Computed values

Formula & Space group & System & Functional & Remark & Result & lab value \\
\hline
rock-salt SrO & - & -0.8% biaxial strain in the (001) plane & r²SCAN & without LO-TO splitting & highest-frequency Γ mode without LO–TO splitting 231 cm^-1 & unstrained SrO (Fm-3m): highest zone-centre phonon = 224.2 cm⁻¹ (TO mode) \\
BeAg2SnSe4 & I-4 & - & r²SCAN & without LO-TO splitting & highest-frequency Γ mode without LO–TO splitting 456 cm^-1 & - \\
HfTi2CN & Imm2 & - & r²SCAN & - & atomic volume 12.7 Å³ per atom & - \\
TaTiFe4 & F-43m & on the lattice of HfTiFe4 & LDA & - & magnetization M 0.96 μ_B/atom & - \\
PtCu3 & Pm-3m & +2% uniaxial strain along [110] & BLYP & - & lowest Γ-point phonon frequency excluding acoustic modes (imaginary reported as negative) 109.1 cm^-1 & - \\
CaCu3B & P-6m2 & - & r²SCAN & - & atomic volume 14.2 Å³ per atom & - \\
Ti2PdAl8 & P4/mmm & - & SCAN & doubtful: it includes the strain energy of another functional's geometry & heat of formation -0.48 eV atom⁻¹ & - \\
Fr2AsOClF4 & I4mm & - & r²SCAN & doubtful: the cell and its end members may not have kept one structure & formation energy referenced to the I4mm phases of Fr2AsOF5 and Fr2AsOCl5 29.95 meV/atom & - \\
Cu3AsS4 & I-42m & - & MACE-MPA-0 (machine-learned potential) & - & G_VRH 24.42 GPa; E_VRH 64.74 GPa; elastic stiffness constant C11 81.53 GPa; elastic stiffness constant C12 53.62 GPa; elastic stiffness constant C13 51.78 GPa; elastic stiffness constant C33 79.54 GPa & Cu3AsS4 (phase not stated): shear modulus = 47.5 GPa (298 K, ultrasound), Young's modulus = 132 GPa (298 K) \\
ZrRhNiCu & Pmmm & - & GGA-PBEsol & - & bulk modulus 192 GPa & - \\
ZrPtPdIn & F-43m & - & HSE & - & elastic stiffness constant C44 64.33 GPa; polycrystalline Poisson's ratio ν (Hill average) 0.393 & - \\
ZrSn2S3Se3 & P3m1 & +0.5% biaxial strain in the (0001) plane & r2SCAN+D3(BJ) & - & atomic volume 24.7 Å³ per atom & - \\